HgS (P6$_{3}$mc, #186) by DFT-PBEsol → cell volume per atom 25.6 Å³ per atom [experiment: HgS (F-43m): volume 25.05 Å³/atom (diffraction)]
Ba2ZnS3 (Pnma), -1.5% biaxial strain in the (001) plane by WC → calculated E$_{g}$ 1.91 eV [experiment: unstrained Ba2ZnS3 (Pnma): band gap 3.18 eV (powder, optical absorption spectrum)]
Ag$_{2}$BiCo (Fm$\bar{3}$m, #225) by DFT (LDA) → cell volume per atom 17.5 Å³ per atom
AgBr$_{6}$K$_{2}$Sb (Fm$\bar{3}$m, #225) by DFT-PBEsol → heat of formation -1.13 eV/atom
HfO$_{4}$Sn (P$\bar{4}$m2, #115) by WC → cell volume per atom 11.2 Å³ per atom
CaO$_{6}$Sn$_{2}$Sr (I$\bar{4}$2m, #121) by HSE06@PBE → calculated direct band gap 3.287 eV
C$_{4}$DyLaNi$_{2}$ (Amm2, #38), biaxially strained by +1.2% in the (001) plane by DFT-PBEsol → length of lattice vector a 7.581 Å, b 4.563 Å, c 5.916 Å, density 7.575 g/cm^3, average distance from each atom to its closest neighbor 1.840 Å, distance from nickel to the closest atom in its first coordination shell 1.940 Å
BiS$_{2}$Tl (R$\bar{3}$m, #166), pressurized to 1 GPa by PBE0@PBE → calculated E$_{g}$ 1.30 eV [experiment: BiS2Tl (R-3m) at ambient pressure: band gap 0.4 eV]
AgH$_{3}$Li (R3c, #161) by DFT-r2SCAN → calculated E$_{g}$ 0.00 eV
Si$_{3}$TiV$_{4}$ (I4/mcm, #140) by DFT-r2SCAN (remark: doubtful: the average over energy may be far from the value at the Fermi level itself, and can even change the other way) → density of states within about 0.4 eV of the Fermi energy 0.764 states/eV per atom
C$_{2}$FeN$_{2}$S$_{2}$ (C2/m, #12) by rev-vdW-DF2 → length of lattice vector a 10.48 Å, b 3.616 Å, c 6.068 Å, density 2.533 g/cm^3, average distance from each atom to its closest neighbor 1.424 Å, lattice parameter β (conventional cell) 101.3 ° [experiment: a = 10.63, b = 3.742, c = 6.168 Å (10 K, neutron powder diffraction, on the paper's own axes)]
hcp Cd, pressurized to 2 GPa by WC → resistivity–mean free path product in the basal plane 12.57 10⁻¹⁶ Ω m², ρλ along the c-axis 10.38 10⁻¹⁶ Ω m²
Mg$_{2}$O$_{6}$SiZr (R3, #146) by DFT-PBE → heat of formation -2.87 eV/atom
CdHg$_{3}$S$_{4}$ (P3m1, #156) by DFT-PBEsol (remark: without LO-TO splitting) → ω$_{max}$(Γ) 288 1/cm
Co$_{2}$NiPt (P4mm, #99) by PET-OMat-S (machine-learned potential) → second-order elastic constant C$_{11}$ 153.0 GPa, second-order elastic constant C$_{12}$ 255.4 GPa, second-order elastic constant C$_{13}$ 184.1 GPa, second-order elastic constant C$_{33}$ 256.0 GPa, second-order elastic constant C$_{44}$ 120.3 GPa
Au$_{2}$H$_{6}$Li (P321, #150) by PET-OMat-S (machine-learned potential) (remark: without LO-TO splitting) → ω$_{max}$(Γ) 1279 1/cm
AsClTi (P3m1, #156), biaxially strained by -0.5% in the (0001) plane by PBE+D3(BJ) → relative change in the (0001) interplanar spacing 0.226 %
CuF$_{4}$P (Cmmm, #65), pressurized to 8 GPa by DFT-PBEsol (remark: doubtful) → length of lattice vector a 6.480 Å
GaIn$_{2}$P$_{3}$ (Imm2, #44), -0.75% uniaxial deformation along [100] by DFT-PBE → calculated E$_{g}$ 1.02 eV
Ga$_{2}$NSb (R3m, #160), lattice parameters set to Ga$_{2}$NAs values by DFT-PBE → density of states within about 0.2 eV of the Fermi energy 0.263 states/eV per atom, mean Fermi speed 5.388 10⁵ m/s
tetragonal neodymium cuprate (Nd₂CuO₄) (I4/mmm, tetragonal), -0.75% isotropic strain within the (001) plane by DFT-HSE06 → calculated E$_{g}$ 0.00 eV
WGeSiO6 (P2) by DFT-PBE → calculated direct band gap 3.236 eV
dyscrasite (Ag$_{3}$Sb) (Pmm2, #25), +1% uniaxial deformation along [001] by DFT-r2SCAN → length of lattice vector a 3.262 Å, b 4.684 Å, c 5.171 Å, density 9.360 g/cm^3, average distance from each atom to its closest neighbor 2.921 Å, distance from silver to the closest atom in its first coordination shell 2.895 Å [experiment: Ag3Sb (Pmm2): a = 2.979, b = 4.813, c = 5.215 Å (diffraction, on the paper's own axes); unstrained Ag3Sb (dyscrasite, Pmm2): density 9.74 g/cm³]
Er$_{3}$Ge$_{2}$Mn$_{6}$ (Im$\bar{3}$m, #229) by DFT-PBE → heat of formation -0.16 eV/atom
CNNb$_{2}$ (Pmmm, #47) by WC → density of states within about 0.4 eV of the Fermi energy 0.425 states/eV per atom
Hg₇SeSTe₅ (Cm) by PET-MAD-S 1.6 (machine-learned potential) → heat of formation -0.21 eV/atom
N$_{4}$Sn$_{3}$ (P6$_{3}$/m, #176), at 20 GPa, initial structure P63 by r2SCANh → calculated direct band gap 2.639 eV [experiment: N4Sn3 (γ, spinel, Fd-3m) at ambient pressure: band gap 1.55 eV]
AlHgIn (F$\bar{4}$3m, #216) by DFT-PBEsol → cell volume per atom 23.7 Å³ per atom
6H-CSi (P6$_{3}$mc, #186), initially P63mc, polymorph 2 by r2SCAN+D3(BJ) → total energy with respect to the P63mc structure (form 1) -0.22 meV per atom
NbO$_{10}$Ta$_{3}$ (Pmm2, #25), biaxially strained by +2% in the (100) plane by PBE0@PBE → calculated direct band gap 5.082 eV
Co$_{2}$PtSi$_{6}$ (Immm, #71) by PET-OMat-S (machine-learned potential) → G$_{VRH}$ 46.90 GPa, VRH Young's modulus 128.6 GPa, Poisson's ratio ν$_{H}$ in the Hill approximation 0.371, longitudinal sound velocity v$_{l}$ (polycrystalline) 5.985 km s⁻¹, transverse elastic wave velocity in the polycrystal 2.708 km s⁻¹, elastic Debye temperature θ$_{D}$ 378.2 K
Co$_{3}$Ni$_{3}$Pt$_{2}$ (Pm, #6), +3% uniaxial deformation along [010] by DFT-PBEsol → longest Co bond length in the first coordination shell 2.658 Å, average transverse strain -0.870 %